DFT results

## AuTi (#129)
r2SCAN meta-GGA results
remark: the magnetic order is undecided
largest atomic moment: 0.82 μB
magnetisation: 0.00 T
size of the spin polarisation at Fermi level: 4 %
lead of parallel spins over the best other order: -9 meV per magnetic atom
experiment: AuTi (Pmma): ordered moment = 0.15 μB (for Ti, at 2 K, by neutron diffraction, on a polycrystal)